Simulation summary

CaZnGe (P6_3/mmc) by DFT-LDA -> near-Fermi-level density of states (DOS, window half-width ≈ 0.2 eV) 0.244 states/eV per atom
Ge5Si4C (Imm2) by SevenNet-l3i5 (machine-learned potential) -> volume per atom 20 Å³ per atom
Ta5NbMo6 (Immm), -3% biaxial strain parallel to (100) by r2SCAN meta-GGA -> lattice parameter along the a axis 4.714 Å, lattice parameter b 6.248 Å, unit cell dimension c 13.23 Å, density ρ 13.41 g cm⁻³, average nearest-neighbour interatomic distance 2.699 Å, shortest center-to-vertex distance in the Mo coordination polyhedron 2.696 Å
A15 V3Ir, -1.2% biaxial strain parallel to (110) by DFT (PBEsol) (remark: doubtful) -> near-Fermi-level density of states (DOS, window half-width ≈ 0.2 eV) 0.721 states/eV per atom
Cu2BiScSe4 (Pmm2) by DFT (PBEsol) -> energy relative to the ordered I-42m structure 1.961 meV per atom
VRe (Imma) by DFT (PBEsol) -> formation enthalpy -0.3 eV per atom
Tb2O3 (P-3m1) by HSE06 hybrid DFT (remark: doubtful) -> calculated band-gap energy 4.3 eV; vs experiment: Tb2O3 (Ia-3): band gap 3.8 eV
F (I4/m), under 8 GPa pressure by vdW-DF-cx -> hole conductivity effective mass (directional harmonic mean) 3.661 m_e
Cu2ZnO4 (I4_1/amd) by PET-OMat-S (machine-learned potential) -> energy difference ΔE with respect to the I41/a phase -46.31 meV per atom
Mn2Ru4SiGe (P4/mmm) by r2SCAN meta-GGA -> bulk modulus B0 248 GPa
Ti2WGe2 (P4/mbm) by PBEsol+DMFT -> largest paramagnetic-state d-shell local moment at long times 0.068 μB, max. d-shell μ_inst 1.611 μB, quasiparticle mass enhancement 1.091
Ti2GeN (P63/mmc) by DFT-LDA -> near-Fermi-level density of states (DOS, window half-width ≈ 0.2 eV) 0.544 states/eV per atom
Al (Fm-3m), at 5 GPa by EAM (force field) -> volume per atom 16 Å³ per atom; vs experiment: Al (Fm-3m) at ambient pressure: volume 16.41 Å³/atom (diffraction)
SnNBr (R-3m) by DFT-LDA (remark: doubtful: the cell is unstable against strain in DFT) -> GH 11.15 GPa, aggregate Young's modulus Y (VRH) 31.41 GPa, c11 121.0 GPa, c12 79.01 GPa, c13 25.64 GPa, c33 66.35 GPa
ZrMoGe4 (F222) by SevenNet-l3i5 (machine-learned potential) -> formation enthalpy -0.3 eV per atom
NiTlSe (C2/m) by r2SCAN meta-GGA -> volume per atom 22 Å³ per atom
CSe2 (Pa-3), at 1 GPa by DFT-LDA -> calculated band-gap energy 1.8 eV
Na2O8IBr (I-4m2) by DD-r²SCANH -> calculated Eg (direct) 6.658 eV
Co2Se3 (P2_1/m) by r2SCAN meta-GGA -> density ρ 6.809 g cm⁻³, average nearest-neighbour interatomic distance 2.347 Å, lattice parameter along the a axis 6.134 Å, lattice parameter b 3.495 Å, unit cell dimension c 8.287 Å, ∠(a, c) of the conventional cell 103.1 deg
MnFe3Co3 (Fmm2) by HSE06 hybrid DFT -> near-Fermi-level density of states (DOS, window half-width ≈ 0.2 eV) 0.282 states/eV per atom, spin polarisation near the Fermi level -16.02 %, largest local magnetic moment (spin contribution) 3.791 μB
ScPb2TaO6 (I4/m) by HSE06 hybrid DFT -> density ρ 9.190 g cm⁻³, average nearest-neighbour interatomic distance 2.130 Å, lattice parameter along the a axis 5.704 Å, unit cell dimension c 8.178 Å, shortest Pb nearest-neighbor distance 2.644 Å
NbWCo3 (Cc) by PET-OMat-S (machine-learned potential) -> volume per atom 13 Å³ per atom
HfZrFe4 (P-3m1) by DFT (PBEsol) (remark: without LO-TO splitting) -> highest optical phonon frequency at Γ 341 cm^-1
Au2CuAgIn4Te8 (Amm2), +3% biaxial strain parallel to (001) by N12 -> calculated band-gap energy 0.0 eV